Simulation summary

Task: estimate the HSE06+D3 result for ordered In₀.₅Al₀.₅Cl₃ (space group C2).
Answer: computed minimum vertical band gap 5.417 eV and median of the energy distribution of optical transitions 11.02 eV

Q: What does evGW@r²SCAN give for SiSn (space group P-3m1) (-2% uniaxial strain along [11-20]) (remark: doubtful)?
A: The computed minimum vertical band gap is 0.845 eV.

Q: What does WC give for ordered Hf₀.₅Ti₀.₅O₂ (space group P4̄2₁m) (biaxial ε∥ = +0.8%, (001) plane)?
A: The computed minimum vertical band gap is 2.497 eV.

Task: estimate the DD-PBE0 result for Ag₂Cl₆NaY (space group R3).
Answer: computed minimum vertical band gap 5.236 eV

Q: What does HSE06 give for Ge₅SeSnTe₅ (space group Cm) (uniaxial [001] strain of +3%, laterally clamped)?
A: The computed minimum vertical band gap is 0.985 eV.

Task: estimate the EV93 result for CSi₁₃ (space group Imm2) (remark: doubtful: the gap is so narrow that the bands may be crossed or inverted).
Answer: computed minimum vertical band gap 0.131 eV

Q: What does PBEsol give for Hf₂LiO₆Sc (space group R3)?
A: The computed minimum vertical band gap is 4.676 eV.

Q: What does HSE06 give for Al₂BaHf₂O₈ (space group P3̄)?
A: The computed minimum vertical band gap is 5.981 eV and the orientationally averaged effective hole mass (harmonic average) is 4.490 m_e.

Task: estimate the HSE06 result for LaNbO₆Pb₂ (space group C2/m).
Answer: computed minimum vertical band gap 3.188 eV

Q: What does SCAN0 give for N₃NbSr₃ (space group Cmcm) (lattice parameters set to Ca₃NbN₃ values)?
A: The computed minimum vertical band gap is 2.901 eV.

Q: What does evGW@r²SCAN give for ordered Mg₀.₂₅Zn₀.₇₅S (space group P4̄3m)?
A: The computed minimum vertical band gap is 4.192 eV.
As measured, Mg0.25Zn0.75S (alloy, P63mc) has a band gap of 3.95 eV (film, 300 K, optical transmission).

Q: What does GW (G0W0 from r²SCAN) give for InSe (space group P6₃mc)?
A: The computed minimum vertical band gap is 1.331 eV.
Measurements on InSe (layered) find a smallest direct gap of 1.42 eV (optical).

Q: What does HSE06 give for CaMgO₂ (space group Pmmn)?
A: The computed minimum vertical band gap is 5.916 eV and the orientationally averaged effective hole mass (harmonic average) is 0.904 m_e.

Task: estimate the DD-r²SCANH result for tetragonal zircon BiO₄V (biaxial ε∥ = +1.6%, (100) plane).
Answer: computed minimum vertical band gap 4.327 eV

Task: estimate the GW (G0W0 from r²SCAN) result for C14H4S12 (space group P21) (-2.4% uniaxial strain along [100]).
Answer: computed minimum vertical band gap 2.948 eV

Task: estimate the HSE06 result for hexagonal diamond Si (space group P63/mmc) (-3.6% biaxial strain in the (11-20) plane, other dimensions held).
Answer: computed minimum vertical band gap 1.475 eV
Measurements on unstrained Si (Fd-3m) find a smallest direct gap of 3.3 eV (approximate direct optical transition threshold).

Q: What does AM05 give for rock-salt FRb (space group Fm3̄m)?
A: The computed minimum vertical band gap is 5.700 eV.
As measured, it has a band gap of 10.3 eV.

Q: What does PBEsol give for CdLi₄N₂ (space group C2/m) (biaxial ε∥ = +1.2%, (0001) plane)?
A: The computed minimum vertical band gap is 1.507 eV.

Q: What does HSE06 give for Cs₂F₆GaK (space group Fm3̄m)?
A: The computed minimum vertical band gap is 8.667 eV.

Q: What does LAK give for HgMg₅S₄Se₂ (space group P3m1) (biaxial ε∥ = -4.5%, (112̄0) plane)?
A: The computed minimum vertical band gap is 1.741 eV.

Q: What does r2SCAN give for ilmenite-type O₃SnZn (space group R3̄)?
A: The computed minimum vertical band gap is 2.228 eV.
As measured, it has a band gap of 3.7 eV (powder, optical absorption).

Q: What does PBEsol give for AsFO (space group P4₁2₁2)?
A: The computed minimum vertical band gap is 2.366 eV.

Task: estimate the HSE03 result for YGe2TaO8 (space group I-4m2) (+4.5% uniaxial strain along [001], other dimensions held).
Answer: computed minimum vertical band gap 4.525 eV

Task: estimate the GW (G0W0 from HSE06) result for NaS₂Sc (space group R3̄m).
Answer: computed minimum vertical band gap 4.783 eV